Calculated properties

TaCl4 in C2/m by r²SCAN => V/N 26 Å³ per atom; vs experiment: volume 24.57 Å³/atom (diffraction)